Simulation summary

- PtAgCu6 (P4/mmm, #123): r2SCAN+SOC E_form -0.03 eV/atom
- K2SrPbI6 (Fm-3m, #225): PBEsol effective mass of electrons 0.31 m0
- NbSn2S5Se (P3m1), -0.75% uniaxial strain along [11-20]: HSE06 near-Fermi-level density of states (DOS, window half-width ≈ 0.2 eV) 0.194 states/eV per atom
- ZrS (P4/nmm): PET-MAD-S 1.6 (machine-learned potential) (remark: doubtful: it relaxed to a cell whose proportions differ from the given one's by over 8%) cell volume per atom 18.7 A^3/atom; vs experimental value: volume 19.88 Å³/atom (diffraction)
- Ag5Mn2Sb (I4mm, #107): r2SCAN E_form 0.06 eV/atom
- A15 Nb3Si (Pm-3n, #223): HSE12 near-Fermi-level density of states (DOS, window half-width ≈ 0.2 eV) 0.730 states/eV per atom
- Ge5Si4C (Imm2, #44): LDA (remark: doubtful: it includes the strain energy of another functional's geometry) E_form 0.21 eV/atom
- Rb3SbBr6 (Fm-3m, #225), under 6 GPa pressure: SCAN calculated minimum direct band gap 2.946 eV